First-principles data

r²SCAN+rVV10 run on NH₄VHCl₂ [P2₁/m, #11] finished: density = 2.20 g/cm³, cohesive energy = 3.43 eV/atom
DFT-r2SCAN run on Ta11Mo2Ni6 [Cmmm] finished: volume = 15.4 Å³/atom
DFT-r2SCAN run on Mn4SnBi3 [Pmm2] finished: net magnetic moment = 1.88 μB/atom
r²SCAN+U run on β-Mn₂V₂O₇ finished: volume = 12.7 Å³/atom; vs observed: volume 12.85 Å³/atom (diffraction)
DFT-r2SCAN run on Rb2CrW2O8 [C2/m] finished: volume = 16.6 Å³/atom
DFT-r2SCAN run on AgBiO₂ [R3̄m, #166] finished: formation energy = -0.76 eV/atom
r²SCAN+rVV10 run on CsNbSe₃ [Cmc2₁, #36] finished: net magnetic moment = 0.00 μB/atom
r²SCAN+rVV10 run on Li9La2Ge4 [C2/m], no spin finished: formation energy = -0.41 eV/atom
r²SCAN+rVV10 run on Cs₂InGaSe₄ [C2/m, #12] finished: volume = 32.8 Å³/atom
DFT-HSE06 run on SrHf₂O₄F₂ [Pbcn, #60] finished: calculated least direct gap = 5.93 eV, calculated band gap with spin-orbit coupling = 5.85 eV
DFT-HSE06 run on AlThNbO₆ [Cm, #8] finished: net magnetic moment = 0.00 μB/atom
r²SCAN+rVV10 run on CsV₂NSe₂ [P4/mmm, #123] finished: largest atomic moment = 1.27 μB, magnetisation = 0.00 T, size of the spin polarisation at Fermi level = 0.0 %, lead of parallel spins over the best other order = -24 meV per magnetic atom